formula & space group & theory & volume [Å³ per atom] & experiment \\
\hline
Heusler Ni$_2$TiSn & - & HSEsol & 13.5 & volume = 14.11 Å³/atom (diffraction) \\
beta-iron(II) sulfate & - & AM05 & 11.8 & volume = 11.81 Å³/atom (293 K, diffraction) \\
hauerite (MnS2) & Pa-3 & HSE06 & 19.0 & volume = 18.76 Å³/atom (diffraction) \\
Na2Zn3(SeO3)4 & C2/c & AM05 & 14.9 & volume = 14.16 Å³/atom (293 K, diffraction) \\